Calculated properties

## Al2Cu (space group P2_1/m)
GGA-PBEsol results
cell volume per atom: 14 Å³/atom
experiment: Al2Cu (I4/mcm): volume 14.96 Å³/atom (diffraction)

## CsHSe (space group P21/m)
r2SCAN+D3(BJ)-ATM results
calculated band gap Eg: 3.2 eV

## Ca4N2ClI (space group P-6m2), under 2 GPa pressure
MACE-MPA-0+D3(BJ) (machine-learned potential) results
cell volume per atom: 20 Å³/atom

## AlTiRu (space group I4mm), [110]–[001] shear strain: +2.25%
HSE12 results
calculated band gap Eg: 0.0 eV

## Sc2HfC2 (space group Immm)
MACE-MPA-0 (machine-learned potential) results
bulk elastic modulus: 137 GPa

## MnCr3Hf2 (space group R-3m)
SCAN results
cell volume per atom: 14 Å³/atom

## BiHfTi2 (space group P4/mmm)
WC results
D(E) averaged from about 0.2 eV below to about 0.2 eV above EF: 1.194 states/eV per atom
⟨vF⟩: 2.243 10⁵ m/s

## Cd3Pt2Sr (space group P6/mmm)
GGA-PBEsol results
formation energy from the elements: -0.4 eV/atom